Simulation summary

At the r²SCAN+rVV10 level, Bi2In2S5 [P-3m1] shows a mean atomic volume of 24.3 Å³/atom.
According to DFT (r2SCAN), In2Ca4N [I41/amd, #141] has a mean atomic volume of 24.9 Å³/atom.
According to r²SCAN+rVV10, Zn4P6S18 [C2/m, #12] has a mean atomic volume of 22.4 Å³/atom. In experiments on it, the volume is 22.62 Å³/atom (diffraction).
According to r²SCAN+D4, monoclinic germanium monophosphide has a mean atomic volume of 21.5 Å³/atom. Measurements on it find a volume of 20.75 Å³/atom (90 K, diffraction).